DFT results

CoFe2YC [P4/mmm, no. 123] was studied in rVV10 (remark: doubtful: it includes the strain energy of another functional's geometry), where its formation energy equals -0.04 eV/atom.

Measurements on SnSe2 (P-3m1) find a formation enthalpy of -120 kJ/mol, or -0.43 eV/atom (298 K, thermochemical tables). Within optB88-vdW, CdI2-type tin(IV) selenide is found to have a formation energy of -0.34 eV/atom.

FeSe4 [C2/m, no. 12] was studied in PBEsol, where its formation energy equals -0.18 eV/atom.

FeCuCaGe2 [I-4m2, no. 119] was studied in PBEsol (remark: not the ground state), where its formation energy equals -0.35 eV/atom.

Within r²SCAN+D3(BJ), C6H4BrN3 [Fdd2, no. 43] is found to have a formation energy of 0.11 eV/atom.

AlCoRuV [P4mm, no. 99] was studied in HSE06 (remark: doubtful: it includes the strain energy of another functional's geometry), where its formation energy equals -0.62 eV/atom.

Within SOGGA, GaScGe [Cmcm, no. 63] is found to have a formation energy of -0.63 eV/atom.

VZrO4 [P2/c, no. 13] (ferromagnetically ordered) was studied in PBEsol, where its formation energy equals -2.98 eV/atom.

ordered TiTe0.5Se0.5 [P-6m2, no. 187] was studied in PBEsol, where its formation energy equals -0.93 eV/atom.

Cd3Pu [Pm-3m, no. 221] was studied in r²SCAN (remark: not the ground state), where its formation energy equals -0.09 eV/atom.

Within MACE-MPA-0 (machine-learned potential), Zr2TiCo2Si3 [Cmc21] is found to have a formation energy of -0.84 eV/atom.

ZnSn5Se3Te3 [P3m1, no. 156] was studied in HSE06 (remark: doubtful: it includes the strain energy of another functional's geometry), where its formation energy equals -0.20 eV/atom.